First-principles data

Within optB86b-vdW, mullite-type Bi2Ga4O9 is found to have a unit cell dimension a of 7.947 Å, a lattice parameter b of 8.384 Å and a unit cell dimension c of 5.954 Å. Measurements on it find a = 7.46, b = 8.058, c = 5.747 Å (293 K, diffraction, on the paper's own axes).
Within GGA-PBEsol, hexagonal In2BP3O12 [P6_3/m, #176] is found to have a unit cell dimension a of 8.225 Å and a unit cell dimension c of 7.806 Å. Experimentally, it has a = 8.17, c = 7.737 Å (293 K, diffraction).